According to revPBE+D3, alamosite (lead metasilicate) has a volume of 15.0 Å³/atom. Experimentally, it has a volume of 14.79 Å³/atom (diffraction).
According to HSE06 hybrid DFT, BaPd(IO3)4 (P1) has a formation energy of -0.61 eV/atom.